First-principles data

monoclinic Cs2Cu3VF12 in C2/m by r2SCAN -> highest spin moment of any atom 0.980 μB
trigonal AgAlTe2 in P-3m1, biaxial ε∥ = -1.5%, (0001) plane by PW91 -> volume per atom 25.0 Å³ per atom; vs observed: unstrained AgAlTe2 (I-42d): volume = 29.31 Å³/atom (diffraction)